According to evGW0@r²SCAN, C10H6B2F4N4 (C2/m) has a computed band-gap energy of 7.00 eV.

At the rMS-RPBEl level, ScCr₂Ge₂ (scandium chromium germanide) (I4/mmm, No. 139) shows a V/N of 16.7 A^3/atom.

At the r²SCAN+D3(BJ) level, Hf3PtSe8 (P-3m1) shows a formation energy per atom of -1.28 eV per atom.

At the LDA level, AgCu₂AlTe₄ (silver copper aluminum telluride) (I4̄2m, No. 121) shows a computed band-gap energy of 0.00 eV.

According to MACE-MPA-0 (machine-learned potential), PdS (palladium sulfide) (P6₃/mmc, No. 194) (biaxial ε_∥ = -2%, (0001) plane) has a V/N of 16.5 A^3/atom. When unstrained PdS (P42/m) is measured, the volume is 17.08 Å³/atom (diffraction).

At the MS0 level, CrHf₄CN₄ (I4mm, No. 107) shows a formation energy per atom of -1.42 eV per atom.

At the PBEsol level, Zr₂CoNi₃Ge₃ (zirconium cobalt nickel germanide) (Amm2, No. 38) (biaxial ε_∥ = +2%, (001) plane) shows a computed band-gap energy of 0.00 eV.

According to LDA, Ga3Al5N8 (Pm) (Pm order with 58% unlike pairs) (remark: doubtful: it includes the strain energy of another functional's geometry) has a formation energy per atom of -1.41 eV per atom.

According to r²SCAN+rVV10, Ag2HfBr5I (I4mm) has an onset of the high-absorption region (α ≥ 10/μm) of 2.978 eV, a power reflection coefficient at 589 nm of 15.01 %, a n(589 nm) of 2.265, an imaginary part of the refractive index at 589 nm of 0.002, a n(193 nm) of 2.430 and an imaginary part of the refractive index at 193 nm of 1.039.

At the r2SCAN level, intermetallic Be₈HfTi₃ (Fmmm, No. 69) shows a V/N of 11.8 A^3/atom.

According to EAM (force field), intermetallic Co₂Pd₃Fe (Pmm2, No. 25) (uniaxial strain ∥ [001]: -1.5%) has an E(ε) − E(0) of 1.369 meV atom⁻¹ and a stress along the uniaxial loading direction (positive for tension) of -2.276 GPa.

According to vdW-DF2, vacancy-ordered double perovskite PtRb₂Cl₆ (Fm3̄m, No. 225) (biaxial ε_∥ = -0.5%, (001) plane) has an E(ε) − E(0) of 0.130 meV atom⁻¹ and an average of the two in-plane principal stresses (tension taken as positive) of -0.153 GPa.

At the r2SCAN level, intermetallic Ta₃Zr₃VBi₂ (P6̄2m, No. 189) shows a formation energy per atom of -0.09 eV per atom.

According to r2SCAN, TiP-type HfAs (biaxial ε_∥ = +1%, (0001) plane) has a unit-cell edge length a of 3.825 Å, a c lattice constant of 12.55 Å, a density ρ of 10.58 g/cm3, an average nearest-neighbor distance of 2.681 Å, a minimum first-shell distance around As of 2.651 Å and a maximum first-shell As–neighbour separation r_max of 2.770 Å. When unstrained HfAs (TiAs type, P63/mmc) is measured, a = 3.765, c = 12.68 Å (298 K).

At the HSE06 level, GaCuClBr₃ (P1, No. 1) shows a computed band-gap energy of 3.50 eV.

According to LDA, hexagonal Mn3Sn (P63/mmc) (at 2 GPa) has a magnetization M of 2.28 μB per atom.

At the PBEsol level, SrBrCl (Cmmm) (remark: without LO-TO splitting) shows an ω_max(Γ) of 218 1/cm.

According to PBEsol, intermetallic MgTaCo₂ (Fm3̄m, No. 225) (remark: without LO-TO splitting) has an ω_max(Γ) of 349 1/cm.

According to r2SCAN, intermetallic TiAu₆Sn (C2/m, No. 12) (biaxial ε_∥ = +0.75%, (001) plane) has a unit-cell edge length a of 9.176 Å, a length of lattice vector b of 4.212 Å, a c lattice constant of 8.331 Å, a density ρ of 15.51 g/cm3, an average nearest-neighbor distance of 2.847 Å and a minimum first-shell distance around Au of 2.831 Å.

According to PBEsol, intermetallic Y₃Tl (Pm3̄m, No. 221) has a V/N of 27.4 A^3/atom.

At the PBEsol level, PbTe (Pm-3m) (at 3 GPa) shows a density of states within about 0.2 eV of the Fermi energy of 0.633 states/eV per atom and an average electron speed at the Fermi level of 7.312 10⁵ m/s.

At the r²SCAN+D3(BJ) level, Nb₃WS₄Se₂Te₂ (P3m1, No. 156) shows a density ρ of 6.495 g/cm3, an average nearest-neighbor distance of 2.552 Å, a unit-cell edge length a of 3.389 Å, a c lattice constant of 51.59 Å and an average nearest-neighbor distance at the 6-coordinate Nb site of 2.607 Å.

According to HSE06, Ca₆AlGaO₂ (calcium aluminum gallium oxide) (Fm3̄m, No. 225) has a computed band-gap energy of 0.00 eV.

According to r2SCAN, MgMnCl₄ (magnesium manganese chloride) (P2/m, No. 10) has a largest local spin magnetic moment μ_spin of 4.523 μB.

At the PET-OMat-S (machine-learned potential) level, CsSrH₃ (cesium strontium hydride) (Pm3̄m, No. 221) (uniaxial strain ∥ [001]: +1%) shows a lowest optical phonon frequency at Γ (imaginary shown as negative) of 55.56 1/cm.

According to HSE06+D3, C₆H₁₁NSe₅ (P1, No. 1) has a computed band-gap energy of 2.44 eV.

At the PBEsol level, InVO₄ (indium vanadium oxide) (I4₁/a, No. 88) shows a CBM effective mass of 1.11 m_0.

At the LDA level, S (P4₂/mnm, No. 136) (at a pressure of 4 GPa) (remark: doubtful) shows a density of states within about 0.2 eV of the Fermi energy of 0.477 states/eV per atom and an average electron speed at the Fermi level of 6.397 10⁵ m/s.

At the MACE-MPA-0 (machine-learned potential) level, CrTi₄C₂N₃ (I4mm, No. 107) (remark: not the ground state) shows a lowest optical phonon frequency at Γ (imaginary shown as negative) of 135.7 1/cm.

According to HSE06+D3, C₈H₆N₂S₆ (P2₁/c, No. 14) (at a pressure of 2 GPa) has a unit-cell edge length a of 3.828 Å, a length of lattice vector b of 9.710 Å, a c lattice constant of 14.60 Å, a density ρ of 1.983 g/cm3, an average nearest-neighbor distance of 1.345 Å and a minimum first-shell distance around C of 1.084 Å. Experiment gives C8H6N2S6 (P21/c) a = 4.046, b = 9.986, c = 14.858 Å (single crystal, 150 K, single-crystal X-ray diffraction, on the paper's own axes).

At the r2SCAN level, PtS (platinum sulfide) (P4₂/m, No. 84) (+2% (100) biaxial strain, out-of-plane dimension fixed) (remark: doubtful: two programs disagree under PBEsol) shows an E(ε) − E(0) of 14.58 meV atom⁻¹.

According to r2SCAN, BeCd₅S₃Se₃ (P3m1, No. 156) has a computed min. direct gap of 1.247 eV.